Calculated properties

TiMoCN (P4mm) | HSE06 | calculated band gap 0.00 eV
MoPt2Se8Sn (P2/m, #10) | HSE06 | calculated band gap 0.00 eV
CoGaMn2 (F-43m, #216), +3.6% (001) biaxial strain | PBEsol+DMFT | calculated band gap 0.00 eV; vs experimental value: unstrained CoGaMn2 (F-43m): band gap 0 eV (metallic, no gap)
MgS4W (P2/c, #13) | r2SCANh (remark: doubtful) | calculated band gap 0.49 eV